Calculated properties

Task: estimate the r²SCAN result for barium metatantalate [P-31m].
Answer: density 7.02 g/cm³, energy above competing phases 17 meV/atom and cohesive energy 7.15 eV/atom
Measurements on BaTa2O6 (hexagonal, P6/mmm) find a density of 7.65 g/cm³ (experimental density).

Q: What does r²SCAN give for Ca1 Ir1 Li1 [F-43m]?
A: The density is 6.13 g/cm³, the energy above competing phases is 453 meV/atom and the cohesive energy is 3.49 eV/atom.

Task: estimate the GGA-PBE result for Tl3VS4 [I-43m].
Answer: volume 28.3 Å³/atom
As measured, it has a volume of 26.41 Å³/atom (diffraction).

Task: estimate the r²SCAN+U result for Cr3 F12 K4 [P4/mmm].
Answer: density 3.30 g/cm³

Q: What does r²SCAN give for Ba2ScIrO6 [Fm-3m]?
A: The density is 7.47 g/cm³, the energy above competing phases is -76 meV/atom, the cohesive energy is 5.87 eV/atom and the states at Fermi level is 0.28 per eV per atom.

Q: What does GGA-PBE give for Au3 I7 Rb4 [C2/m]?
A: The theoretical least direct gap is 3.09 eV.

Q: What does r²SCAN give for Ag2 Cu1 F6 Na1 [Fm-3m]?
A: The volume is 12.8 Å³/atom.

Task: estimate the r²SCAN+rVV10 result for RbTaSe3 [Cm] (no spin).
Answer: energy of formation -1.08 eV/atom